crystal; space group; system; theory; result; lab value
BaCaTi2O6; Imm2; -1% [100] uniaxial strain; PBE; "lattice constant a 5.573 Å; lattice constant b 7.861 Å; lattice constant c 5.766 Å; density 4.854 g/cm³; mean distance to the nearest neighbour 2.015 Å; shortest distance from Ti to its first shell of neighbours 1.849 Å"; -
moissanite-6H (silicon carbide); -; +2.4% (11-20) biaxial strain; PBEsol; "lattice constant a 3.131 Å; lattice constant c 15.48 Å; density 3.089 g/cm³; mean distance to the nearest neighbour 1.901 Å; shortest distance from Si to its first shell of neighbours 1.901 Å; longest distance from Si to its first shell of neighbours 1.934 Å"; "unstrained SiC (6H hexagonal, P63mc): a = 3.081, c = 15.127 Å (300 K, synchrotron powder XRD); unstrained SiC (6H, P63mc): density 3.21 g/cm³"
ScInN2; R-3m; +1.5% [0001] uniaxial strain; PBE; "lattice constant a 3.274 Å; lattice constant c 15.98 Å; density 6.306 g/cm³; mean distance to the nearest neighbour 2.292 Å; shortest distance from In to its first shell of neighbours 2.355 Å; longest distance from In to its first shell of neighbours 2.355 Å"; -
CsGd2CuS4; Cmcm; -; PBE+U; "lattice constant a 4.055 Å; lattice constant b 14.23 Å; lattice constant c 13.99 Å"; -
K2Sn2Se5; C2/c; external pressure of 4.5 GPa; r²SCAN; "lattice constant a 11.15 Å; lattice constant b 7.631 Å; lattice constant c 11.80 Å; density 4.932 g/cm³; mean distance to the nearest neighbour 2.678 Å; shortest distance from K to its first shell of neighbours 3.138 Å"; -
ZrTi7Si8; Amm2; -; PBEsol; "lattice constant a 3.637 Å; lattice constant b 14.97 Å; lattice constant c 8.654 Å; density 4.589 g/cm³; mean distance to the nearest neighbour 2.594 Å"; -
TaMoCo2; Cmmm; -; PBEsol; "lattice constant a 5.348 Å; lattice constant b 7.248 Å; lattice constant c 2.693 Å; density 12.56 g/cm³; mean distance to the nearest neighbour 2.624 Å; shortest distance from Ta to its first shell of neighbours 2.624 Å"; -
SnSi3O8; C2; -; PBEsol; "lattice constant a 7.217 Å; lattice constant b 7.179 Å; lattice constant c 7.237 Å; density 2.931 g/cm³; mean distance to the nearest neighbour 1.651 Å; β of the conventional cell 90.40 °"; -
t-tellurium; -; +1% (0001) biaxial strain; PBE; "lattice constant a 4.556 Å; lattice constant c 5.924 Å; density 5.971 g/cm³; mean distance to the nearest neighbour 2.886 Å; shortest distance from Te to its first shell of neighbours 2.886 Å; longest distance from Te to its first shell of neighbours 3.532 Å"; "unstrained Te (hexagonal A8, P3121): a = 4.457, c = 5.926 Å; unstrained Te (hexagonal-rhombohedral, metallic, P3121): density 6.24 g/cm³"
SiGe; R-3m; -; PBEsol; "lattice constant a 3.920 Å; lattice constant c 19.18 Å; density 3.932 g/cm³; mean distance to the nearest neighbour 2.372 Å; shortest distance from Si to its first shell of neighbours 2.346 Å; longest distance from Si to its first shell of neighbours 2.399 Å"; -
NiO2; R-3m; -1.2% biaxial strain in the (0001) plane; PBE+D3(BJ); "lattice constant a 2.781 Å; lattice constant c 14.41 Å; density 4.680 g/cm³; mean distance to the nearest neighbour 1.871 Å; shortest distance from O to its first shell of neighbours 1.871 Å; longest distance from O to its first shell of neighbours 1.871 Å"; -
Mg3Zn2O5; R-3m; external pressure of 8 GPa; PBE; "lattice constant a 2.983 Å; lattice constant c 36.55 Å; density 5.017 g/cm³; mean distance to the nearest neighbour 2.102 Å; shortest distance from O to its first shell of neighbours 2.083 Å; longest distance from O to its first shell of neighbours 2.137 Å"; -
PbSi7C8; P3m1; -; LDA; "lattice constant a 3.138 Å; lattice constant c 20.72 Å; density 4.697 g/cm³; mean distance to the nearest neighbour 1.889 Å; shortest distance from C to its first shell of neighbours 1.820 Å; longest distance from C to its first shell of neighbours 1.915 Å"; -
TaMo2N3; P-6m2; -2% [0001] uniaxial strain; PBEsol; "lattice constant a 2.870 Å; lattice constant c 16.76 Å; density 11.52 g/cm³; mean distance to the nearest neighbour 2.160 Å; shortest distance from N to its first shell of neighbours 2.142 Å; longest distance from N to its first shell of neighbours 2.200 Å"; -
InAlN2; Pmn21; -3% (001) biaxial strain; PBE; "lattice constant a 3.223 Å; lattice constant b 5.722 Å; lattice constant c 5.447 Å; density 5.614 g/cm³; mean distance to the nearest neighbour 1.933 Å; shortest distance from In to its first shell of neighbours 2.103 Å"; -
Pb2HfZrO6; R3m; +0.5% [11-20] uniaxial strain; PBEsol; "lattice constant a 5.842 Å; lattice constant c 14.50 Å; density 9.035 g/cm³; mean distance to the nearest neighbour 2.108 Å; shortest distance from Zr to its first shell of neighbours 2.032 Å; longest distance from Zr to its first shell of neighbours 2.171 Å"; -
Sr2MgReO6; Fm-3m; at 5 GPa; PBE; "lattice constant a 7.880 Å; density 6.539 g/cm³; mean distance to the nearest neighbour 2.105 Å; shortest distance from Re to its first shell of neighbours 1.923 Å; longest distance from Re to its first shell of neighbours 1.923 Å; change in volume -3.433 %"; -
gallium antimonide (GaSb); -; -; PBEsol; "lattice constant a 6.111 Å; density 5.572 g/cm³; mean distance to the nearest neighbour 2.646 Å; shortest distance from Ga to its first shell of neighbours 2.646 Å; longest distance from Ga to its first shell of neighbours 2.646 Å"; a = 6.095 Å (sphalerite, 298 K), density 5.6 g/cm³ (zincblende, 300 K)
KCuH2O2; C2; external pressure of 5 GPa; PBEsol; "lattice constant a 6.886 Å; lattice constant b 5.468 Å; lattice constant c 3.652 Å; density 3.388 g/cm³; mean distance to the nearest neighbour 1.393 Å; change in volume -18.89 %"; -
W2Mo; Cmme; +2.4% (001) biaxial strain; r²SCAN; "lattice constant a 3.244 Å; lattice constant b 4.600 Å; lattice constant c 13.14 Å; density 15.71 g/cm³; mean distance to the nearest neighbour 2.722 Å; shortest distance from W to its first shell of neighbours 2.721 Å"; -
DyNi2B2; C2/c; -; PBE; "lattice constant a 8.391 Å; lattice constant b 5.261 Å; lattice constant c 6.851 Å; β of the conventional cell 126.9 °"; -
Sn2S3Se; P3m1; +3% (11-20) biaxial strain; PBE+D3(BJ); "lattice constant a 3.784 Å; lattice constant c 12.15 Å; density 4.639 g/cm³; mean distance to the nearest neighbour 2.609 Å; shortest distance from Se to its first shell of neighbours 2.691 Å; longest distance from Se to its first shell of neighbours 2.727 Å"; -
Pt6GeSi; P4/mmm; at 1.5 GPa; PBEsol; "lattice constant a 3.885 Å; lattice constant c 7.769 Å; density 18.01 g/cm³; mean distance to the nearest neighbour 2.721 Å; mean distance from the Si site to its 12 nearest neighbours 2.724 Å"; -
HfTiB2; Pmc21; -1% [100] uniaxial strain; PBEsol; "lattice constant a 3.089 Å; lattice constant b 4.740 Å; lattice constant c 6.288 Å; density 8.947 g/cm³; mean distance to the nearest neighbour 2.107 Å; shortest distance from B to its first shell of neighbours 1.820 Å"; -